Simulation summary

rigid-ion Morse (force field) run on Li2 O3 Sn1 (space group Cmc21) (remark: doubtful: it relaxed to a cell whose proportions differ from the given one's by over 8%) finished: V/N = 12 Å^3/atom
r²SCAN run on Pb2 S1 Te1 (space group R3m), R3m order with 38% unlike pairs finished: V/N = 31 Å^3/atom
MACE-MPA-0 (machine-learned potential) run on Cd1 S1 Zn1 Zr4 (space group P-1) finished: V/N = 21 Å^3/atom
PET-OMat-S (machine-learned potential) run on As2 Co1 Rh1 (space group P-3m1) finished: V/N = 15 Å^3/atom
MEAM (force field) run on L12 CoPt3, +2% biaxial strain in the (110) plane finished: V/N = 15 Å^3/atom; vs expt.: unstrained CoPt3 (Pm-3m): volume = 14.06 Å³/atom (diffraction)
LDA run on Ca3 Ni2 Sr2 (space group C2/m) finished: V/N = 28 Å^3/atom
PET-OMat-S (machine-learned potential) run on Rh6Pt (space group C2/m), +0.8% uniaxial strain along [010] finished: V/N = 14 Å^3/atom
vdW-DF2 run on zinc-blende SiGe (space group F-43m) finished: V/N = 24 Å^3/atom
rVV10 run on C5 Fe1 O5 (space group C2/c), -2.4% biaxial strain in the (100) plane finished: V/N = 15 Å^3/atom; vs expt.: unstrained C5 Fe1 O5 (C2/c): volume = 16.01 Å³/atom (diffraction)
SevenNet-0 (machine-learned potential) run on Mn2 Nb5 (space group I4/mmm) finished: V/N = 16 Å^3/atom
rVV10 run on C1 O2 (space group Pbcn) finished: V/N = 14 Å^3/atom; vs expt.: C1 O2 (Pa-3): volume = 14.82 Å³/atom (150 K, diffraction)
PET-MAD-S 1.6 (machine-learned potential) run on Ca1 O6 Ra1 Sb1 Sc1 (space group F-43m) finished: V/N = 14 Å^3/atom
HSE06+D3(BJ) run on C6H4S4 (space group P-1), at 4 GPa finished: V/N = 12 Å^3/atom; vs expt.: C6H4S4 (P-1) at ambient pressure: volume = 14.46 Å³/atom (100 K, diffraction)
PBEsol run on Co2 Fe1 Ga4 (space group I4/mmm), +2.4% biaxial strain in the (001) plane finished: V/N = 13 Å^3/atom
PBEsol run on Ag1 Ni1 Pt1 (space group Imma), at 4.5 GPa finished: V/N = 14 Å^3/atom
PBEsol run on Re1 Ru3 (space group P63/mmc) finished: V/N = 14 Å^3/atom